Simulation summary

Compound  Space group  System  Functional  Volume per atom [A^3/atom]  expt.
Hf2P  P-62m, hexagonal  +3% equibiaxial strain in (0001)  MACE-MPA-0 (machine-learned potential)  18.5  -
Si7Ge3Sn4  R3m, rhombohedral  under 1.5 GPa pressure  r²SCAN  24.0  -
LiAlSn2P4  I-4, tetragonal  under 3 GPa pressure  PET-OMat-S (machine-learned potential)  22.2  -
Bi2FeAlO6  P4/mmm, tetragonal  under 8 GPa pressure  GGA-PBE  10.7  -
gamma-indium monoselenide  R3m, rhombohedral  -  DFT-LDA  27.8  -
ZrMoIr2Si2  Pmc21, orthorhombic  -  revTPSS  14.9  -
YAgGe  P-62m, hexagonal  -  r²SCAN  20.6  -
corundum-type gallium(III) oxide  -  -  MACE-MPA-0 (machine-learned potential)  10.0  Ga2O3 (C2/m): volume = 10.44 Å³/atom (273 K, diffraction)
Ba2TiSnO6  Fm-3m, cubic  +0.8% equibiaxial strain in (001)  rigid-ion Morse (force field)  13.5  -
Ti4TaW3C4  Cm, monoclinic  +2% equibiaxial strain in (001)  GGA-PBEsol  12.8  -
Mg3Zn2O5  I4/mmm  -  PBEsol+U  9.2  -
ordered W0.5Mo1.5N  Cm, monoclinic  -3% equibiaxial strain in (001)  PET-OMAD-S (machine-learned potential)  11.5  -